Calculated properties

Q: What does PET-OMat-S+D3(BJ) (machine-learned potential) give for Sn4S7Se [Cm] (-1% uniaxial strain along [001])?
A: The volume is 23.1 Å3/atom.

Q: What does r2SCAN meta-GGA give for Hf3Nb3C4 [P3m1]?
A: The ΔHf is -0.65 eV atom⁻¹.

Q: What does GFN1-xTB (tight binding) give for GeSi7 [P-4m2]?
A: The effective mass of electrons is 0.34 m₀.

Task: estimate the r2SCAN meta-GGA result for cubic CaVO3 (at 3 GPa).
Answer: D(E) averaged from about 0.2 eV below to about 0.2 eV above EF 0.295 states/eV per atom and degree of spin polarisation around EF 65.27 %

Q: What does DFT-LDA give for NbVO5 [Cm]?
A: The harmonic average of the effective mass of holes over crystal directions is 2.029 m₀.

Q: What does r²SCAN0 give for Lu3Sb5O12 [I-43m] (on the lattice of Eu3Sb5O12)?
A: The calculated band gap Eg is 5.20 eV.

Q: What does TPSS give for Zn10SSe8Te [Cm] (remark: doubtful)?
A: The harmonic average of the effective mass of holes over crystal directions is 0.308 m₀.

Q: What does DFT (PBEsol) give for Sr2AgCrO4 [P4/mmm] (remark: not the ground state)?
A: The volume is 14.0 Å3/atom.

Q: What does PW91 give for Y2V2O3S3 [P-4m2]?
A: The magnetic moment is 0.38 μB per atom.

Task: estimate the r2SCAN meta-GGA result for Pt3TeSSe4 [Cm] (at 2 GPa).
Answer: D(E) averaged from about 0.2 eV below to about 0.2 eV above EF 0.171 states/eV per atom

Task: estimate the DFT (PBEsol) result for LaAlSe3 [I-4m2] (remark: without LO-TO splitting).
Answer: highest optical phonon frequency at Γ 358 cm⁻¹

Task: estimate the PET-OMat-S (machine-learned potential) result for Pb5SSe2Te2 [R3m] (+2.4% biaxial strain in the (0001) plane, other dimensions held).
Answer: strain-induced change in total energy 10.79 meV per atom and avg. in-plane stress (+ = tension) 2.147 GPa

Q: What does rigid-ion Morse (force field) give for monoclinic ZrO2 [P21/c] (-1.5% biaxial strain in the (001) plane)?
A: The volume is 11.7 Å3/atom.
In the lab, unstrained ZrO2 (P21/c) shows a volume of 11.88 Å³/atom (diffraction).

Q: What does DFT (PBE) give for CuAu-ordered InGaSb2 (-1.2% uniaxial strain along [100])?
A: The volume is 33.5 Å3/atom.

Q: What does PW91 give for a sheet of SbAsN2 (+2.25% biaxial strain in its plane)?
A: The ionization energy is 4.89 eV.

Task: estimate the PET-MAD-S 1.6 (machine-learned potential) result for β-Si3N4 (+0.75% biaxial strain in the (0001) plane).
Answer: strain-induced change in total energy 1.944 meV per atom and avg. in-plane stress (+ = tension) 3.978 GPa

Q: What does r²SCAN+rVV10 give for Pb2TiSnO6 [I4mm] (at 6 GPa)?
A: The effective mass of electrons is 0.31 m₀.

Q: What does DFT-LDA give for CdS [P63mc] (on the lattice of CdSe)?
A: The softest optical mode frequency at q = 0 (negative if unstable) is 50.67 cm⁻¹.

Task: estimate the r2SCAN meta-GGA result for Zn4GeSi3N8 [P-4] (-0.8% biaxial strain in the (110) plane).
Answer: effective mass of electrons 0.30 m₀

Q: What does DFT (PBEsol) give for LaAu2Si2 [I4/mmm]?
A: The D(E) averaged from about 0.2 eV below to about 0.2 eV above EF is 0.279 states/eV per atom.

Q: What does r2SCAN meta-GGA give for Pt4Si3Ge [Pm] (-3% biaxial strain in the (001) plane)?
A: The calculated band gap Eg is 0.00 eV.

Q: What does AM05 give for MgZnO2 [Pm]?
A: The effective mass of electrons is 0.25 m₀.

Q: What does LDA+U give for Sn2SbVO6 [Amm2]?
A: The effective mass of electrons is 0.40 m₀.

Task: estimate the rev-vdW-DF2 result for PbSiCSn [R3m].
Answer: volume 21.0 Å3/atom